## ordered CrI$_{1.5}$Br$_{1.5}$, atomically thin sheet
PBE results
remark: doubtful
electron band mass: 5.24 mₑ

## YIn$_3$N$_4$ (Pm$\bar{3}$m, #221), Se dopant on a N site (next to 4 In and 2 Y), on 1 of 16 sublattice sites
r²SCAN results
lattice parameter along the a axis: 4.821 Å
average nearest-neighbor distance at the 6-coordinate dopant site: 2.620 Å
relative change in mean atomic volume: 5.696 %

## Pt$_2$Ge (P31m, #157), neutral vacant Pt site (11-fold site), 27-atom host supercell
AM05 results
density of electronic states g(E) within roughly 0.4 eV on either side of the Fermi level: 0.224 states/eV per atom

## ScAl2BiO6 (R3)
PBE results
atomic volume: 10.8 Å^3/atom

## ordered Ga$_{0.5}$Al$_{0.5}$N (R3m, #160), Mg dopant on an Al site, on 1 of 7 sublattice sites
PBE results
remark: doubtful: it includes the strain energy of another functional's geometry
ΔE$_{sub}$: 2.97 eV

## Mg2ZnO3 (P-6m2), Au substituting for Mg (site 3 of 3), 1 in 16
LAK results
M$_{tot}$ per cell: 1 Bohr magnetons
maximum atom-resolved spin moment: 0.485 Bohr magnetons

## BaPb (Cmcm), (100) surface, 7.9 Å film
PET-OMat-S (machine-learned potential) results
surface formation energy: 0.49 J/m2

## TiNbO$_4$ (Cmmm, #65), (100)-oriented surface, film thickness 13.4 Å
PBE results
average nearest-neighbor distance ⟨d$_{NN}$⟩: 1.920 Å
film thickness t from the outermost nuclear positions: 12.92 Å
min. internuclear distance: 1.822 Å

## LaScSi$_2$O$_7$ (C2, #5), neutral La self-interstitial, 33-atom host supercell
PBEsol results
M$_{tot}$ per cell: 1 Bohr magnetons
maximum atom-resolved spin moment: 0.205 Bohr magnetons

## Lu$_2$ScTaO$_7$ (Ama2, #40)
MACE-MPA-0 (machine-learned potential) results
formation enthalpy: -3.57 eV per atom

## ZnGePAs (R3m), Al substituting for Zn, 14.3% Al
PBE results
density of electronic states g(E) within roughly 0.4 eV on either side of the Fermi level: 0.237 states/eV per atom

## PdCo$_2$Si$_6$ (P$\bar{3}$m1, #164), (10$\bar{1}$1)-oriented surface, film thickness 9.3 Å
MACE-MPA-0 (machine-learned potential) results
surface formation energy: 1.21 J/m2

## hexagonal close-packed Tl, (0001)-oriented surface, film thickness 5.6 Å
r²SCAN results
density of electronic states g(E) within roughly 0.2 eV on either side of the Fermi level: 0.909 states/eV per atom

## HfNbN$_2$ (C2/m, #12), (010)-oriented surface, film thickness 6.1 Å
PBE results
surface formation energy: 2.32 J/m2

## ScNbSi$_2$ (Pmn2$_1$, #31), (100)-oriented surface, film thickness 7.4 Å
MS2 results
remark: doubtful: it includes the strain energy of another functional's geometry
surface formation energy: 1.90 J/m2

## ThCr2Si2-type BaPd$_2$As$_2$, Y dopant on a Ba site, on 1 of 5 sublattice sites
r²SCAN results
ΔE$_{sub}$: -0.12 eV

## Si2N2O (Cmc21), (010) surface, 5.5 Å film
PBEsol results
CBM depth below vacuum: 3.91 eV

## Co2FeAl (P4/mmm)
PBEsol results
magnetization M: 1.27 μ_B/atom
measured: Co2FeAl (Fm-3m): saturation moment per atom 1.175 μB (polycrystal, 10 K, M-H loop)

## SnSi$_2$Ge$_3$ (I$\bar{4}$m2, #119), (100)-oriented surface, H-capped slab of thickness 6.1 Å
optB86b-vdW results
ionization potential: 4.59 eV

## Mo$_3$Ge$_2$Si$_4$ (C2/m, #12)
PBE results
min. internuclear distance: 2.582 Å

## Fe$_3$CoNi$_4$B$_4$ (Amm2, #38)
PBEsol results
magnetization M: 0.48 μ_B/atom

## Sr$_2$NF (R$\bar{3}$m, #166)
PBE+D3(BJ) results
remark: doubtful
harmonic mean of the directional hole effective masses: 2.845 mₑ

## ordered Sb$_2$Se$_{1.5}$Te$_{1.5}$ (C2/m, #12), (010)-oriented surface, film thickness 8.3 Å
LDA results
remark: doubtful: it includes the strain energy of another functional's geometry
surface formation energy: 0.45 J/m2

## Li2SrPbN2 (Fmmm)
PBE results
mean interatomic distance between lead and its 4 nearest neighbouring atoms: 2.667 Å